Simulation summary

1. Sc3CP(110) surface (space group Cmcm), 13.3 Å thin film: DFT-PBEsol surface energy γ 1.87 J/m2
2. NaScIn2Cl6 (space group R3), neutral antisite scandium on the indium sublattice (site 1 of 2), 30-atom cell, μ_i = μ_i(pure element): DFT-r2SCAN ΔE_f -0.58 eV
3. LiCe2O3H(100) surface (space group Immm), 5.2 Å thin film: DFT-PBEsol WF 2.47 eV
4. SiWO5 (space group C2/c), bismuth replacing silicon, substitution level 1/4: TPSS total spin moment m_s of the cell 1 μB, maximum local spin moment 0.169 μB
5. Ca3N2 (space group P-3m1): SevenNet-l3i5+D3(BJ) (machine-learned potential) formation energy from the elements -0.88 eV/atom; vs lab value: Ca3N2 (Ia-3): formation enthalpy -431 kJ/mol (298 K, Barin thermochemical tables)
6. MgGa2 (space group I4/mmm), zinc replacing magnesium, substitution level 1/9: DFT-r2SCAN substitutional energy 0.36 eV
7. NaMg2AlSe4 (space group I-42m): DFT-PBEsol electron effective mass m* 0.20 m_e
8. VAu7Cu8 (space group I4/mmm), middle pair: DFT-PBEsol (remark: doubtful) total spin moment m_s of the cell 4.565 μB, pair association energy (negative favors association) -0.167 eV
9. SnGe3Si10 (space group R3m), In substituting for Si (site 7 of 10), 1 in 30: DFT-PBEsol electronic density of states near the Fermi level (within about 0.4 eV) 0.110 states/eV per atom
10. MnHfAs2O8 (space group I-4m2), neutral Mn-on-As antisite (site 2 of 2), 36-atom cell: GW (G0W0 from r2SCAN) (remark: not the ground state) calculated energy separation between the highest filled and lowest empty states 2.118 eV
11. Ta6NbWC8 (space group Immm), neutral antisite niobium on the tantalum sublattice (site 2 of 3), cell size N_atoms = 32: DFT-r2SCAN mean radial displacement of the defect's first coordination shell (positive outward) 0.015 Å, maximum change in position of a host atom 0.015 Å
12. WZnAl2(100) surface (space group I-4m2), 9.2 Å thin film: DFT (LDA) (remark: doubtful: it includes the strain energy of another functional's geometry) surface energy γ 2.51 J/m2
13. ZrRuNiIn (space group F-43m), vanadium replacing zirconium, substitution level 1/8: DFT-r2SCAN substitutional energy 1.38 eV
14. InCuGa2O4 (space group P-6m2): SevenNet-0 (machine-learned potential) formation energy from the elements -1.36 eV/atom
15. Ti3W3Al2(10-10) surface (space group R32), 6.1 Å thin film: r2SCAN+SOC electronic density of states near the Fermi level (within about 0.2 eV) 0.828 states/eV per atom
16. V2GaC MAX phase, yttrium replacing vanadium, with 6.25% yttrium: DFT-r2SCAN electronic density of states near the Fermi level (within about 0.4 eV) 0.553 states/eV per atom